Simulation summary

rutile-type NiF2 was studied in LDA (remark: doubtful; without LO-TO splitting), where its top zone-centre optical mode equals 462 cm^-1.

Within PET-OMAD-S (machine-learned potential), GeSc2Se2Te2 (#119) (remark: without LO-TO splitting) is found to have a top zone-centre optical mode of 222 cm^-1.

Within PET-MAD-S 1.6 (machine-learned potential), Ga2B3N3Sb2 (#8) (remark: without LO-TO splitting) is found to have a top zone-centre optical mode of 1020 cm^-1.

Sn2ZrBa3O9 (#65) was studied in MACE-MPA-0+D3(BJ) (machine-learned potential) (remark: without LO-TO splitting), where its top zone-centre optical mode equals 708 cm^-1.

4H-SiC (+0.8% uniaxial strain along [1-100]) was studied in MACE-MPA-0 (machine-learned potential) (remark: without LO-TO splitting), where its top zone-centre optical mode equals 876 cm^-1. Measurements on unstrained SiC (3-layer polytype, F-43m) find a highest zone-centre phonon of 795 cm⁻¹ (Raman).

zinc-blende SiGe (F-43m) (+1.12% shear strain between [110] and [001]) was studied in PET-OMat-S (machine-learned potential) (remark: without LO-TO splitting), where its top zone-centre optical mode equals 400 cm^-1. In the lab, Si0.5Ge0.5 (diamond-type random alloy, Fd-3m) shows a highest zone-centre phonon of 490 cm⁻¹ (film, 300 K, Raman scattering).

Within SevenNet-0 (machine-learned potential), Sn2CoRu (#4) (remark: without LO-TO splitting) is found to have a top zone-centre optical mode of 220 cm^-1.

Within SevenNet-l3i5 (machine-learned potential), In3PAs2 (#44) (remark: without LO-TO splitting) is found to have a top zone-centre optical mode of 307 cm^-1.

Ge3C5 (#215) was studied in PET-OMAD-S (machine-learned potential) (remark: without LO-TO splitting), where its top zone-centre optical mode equals 850 cm^-1.

Within PBE, ZnCdSeTe (#156) (remark: without LO-TO splitting) is found to have a top zone-centre optical mode of 192 cm^-1.

NbErO4 (#119) was studied in SevenNet-0 (machine-learned potential) (remark: without LO-TO splitting), where its top zone-centre optical mode equals 677 cm^-1.

Within MACE-MPA-0 (machine-learned potential), HfVCN (#123) (remark: without LO-TO splitting) is found to have a top zone-centre optical mode of 584 cm^-1.

Within r²SCAN, AlB2-type TiB2 (P6/mmm) (remark: without LO-TO splitting) is found to have a top zone-centre optical mode of 894 cm^-1.

NaHF2 (#166) (-3.6% uniaxial strain along [0001]) was studied in MACE-MPA-0 (machine-learned potential) (remark: without LO-TO splitting), where its top zone-centre optical mode equals 1635 cm^-1. Experiment gives unstrained NaHF2 (R-3m) a highest zone-centre phonon of 1500 cm⁻¹ (A2u, HF2 asymmetric stretch, broad band, vibrational and neutron spectroscopy).

ordered SnS0.5Se0.5 (#166) (on the lattice of Pb2SSe) was studied in PET-OMat-S (machine-learned potential) (remark: without LO-TO splitting), where its top zone-centre optical mode equals 157 cm^-1.

TaCu (#221) was studied in PBEsol (remark: without LO-TO splitting), where its top zone-centre optical mode equals 150 cm^-1.

Al2Cr3WC2 (#156) was studied in PET-OMat-S (machine-learned potential) (remark: without LO-TO splitting), where its top zone-centre optical mode equals 648 cm^-1.

Within MACE-MPA-0 (machine-learned potential), HgBe3S2Te2 (#160) (remark: without LO-TO splitting) is found to have a top zone-centre optical mode of 514 cm^-1.

Hf3V2Al3 (P63/mcm) was studied in MACE-MPA-0 (machine-learned potential) (remark: without LO-TO splitting), where its top zone-centre optical mode equals 297 cm^-1.

NiP (P63/mmc) was studied in MACE-MPA-0 (machine-learned potential) (remark: without LO-TO splitting), where its top zone-centre optical mode equals 305 cm^-1.

ordered HgSe0.5Te0.5 (#115) was studied in PET-OMat-S+D3(BJ) (machine-learned potential) (remark: without LO-TO splitting), where its top zone-centre optical mode equals 148 cm^-1.

Within CHGNet 0.3.0 (machine-learned potential), NiW (#123) (+0.8% biaxial strain in the (001) plane) (remark: without LO-TO splitting) is found to have a top zone-centre optical mode of 207 cm^-1.

Al3AuLa (#107) (at 6 GPa) was studied in BLYP (remark: without LO-TO splitting), where its top zone-centre optical mode equals 353 cm^-1.

Pb2TiSnO6 (I4/m) was studied in MACE-MPA-0 (machine-learned potential) (remark: without LO-TO splitting), where its top zone-centre optical mode equals 714 cm^-1.

Within PBEsol, NaReO4 (I41/a) (remark: without LO-TO splitting) is found to have a top zone-centre optical mode of 961 cm^-1.

Within PBE, B1 ZnO (+4.5% biaxial strain in the (001) plane, other dimensions held) (remark: without LO-TO splitting) is found to have a top zone-centre optical mode of 217 cm^-1. Experiment gives ZnO (P63mc) a highest zone-centre phonon of 552 cm⁻¹ (the silent B1 mode, at 10 K, by inelastic neutron scattering, on a single crystal).

Within LDA, Si3Ge2Sn (#156) (remark: without LO-TO splitting) is found to have a top zone-centre optical mode of 470 cm^-1.

WS2 (P63/mmc) (+4.5% uniaxial strain along [1-100]) was studied in LDA (remark: without LO-TO splitting), where its top zone-centre optical mode equals 434 cm^-1. In experiments on WS2 (P63/mmc), the highest zone-centre phonon is 438 cm⁻¹ (at 300 K, by infrared reflectance, on a pressed pellet).

PbNbSr2O6 (#123) was studied in MACE-MPA-0 (machine-learned potential) (remark: without LO-TO splitting), where its top zone-centre optical mode equals 663 cm^-1.

ordered Ti0.5Zr0.5C (#186) was studied in PET-MAD-S 1.6 (machine-learned potential) (remark: without LO-TO splitting), where its top zone-centre optical mode equals 678 cm^-1.

cubic MoC (#225) was studied in PBEsol (remark: without LO-TO splitting), where its top zone-centre optical mode equals 408 cm^-1.

Within GFN1-xTB (tight binding), ordered Si0.125Ge0.875 (#38) (remark: without LO-TO splitting) is found to have a top zone-centre optical mode of 310 cm^-1.